First-principles data

Crystal; Symmetry; Case; Functional; Remark; Result; measured
monoclinic AlC₄Ta₂Ti; No. 10; neutral Ti on the Al site (Ti_{Al}), 32-atom cell; r2SCAN-L; -; density of states within about 0.4 eV of the Fermi level 0.244 states/eV per atom; -
rhombohedral C₆GeSi₅Sn₂; No. 160; B on the C site (B_{C}) (site 4 of 6), 1 in 18; HSE06; -; density of states within about 0.4 eV of the Fermi level 0.039 states/eV per atom; -
alpha-PbO2-type titanium(IV) oxide; -; Co on the Ti site (Co_{Ti}), 1 in 8; RS-DDH; -; "computed widest gap near the Fermi level 1.843 eV; computed gap between filled and empty levels 1.843 eV; net spin moment of the cell 1 μB; largest spin moment on one atom 0.794 μB"; TiO2 (Pbcn): optical gap = 3.18 eV (nanostructure, roughly, taken as an indirect gap, at an unstated temperature, by EELS and diffuse reflectance, on a nanocrystalline powder)
trigonal Al₁₁Co; No. 164; neutral B interstitial (Bᵢ), 48-atom cell, Co-rich; LDA; doubtful: it includes the strain energy of another functional's geometry; formation energy 0.84 eV; -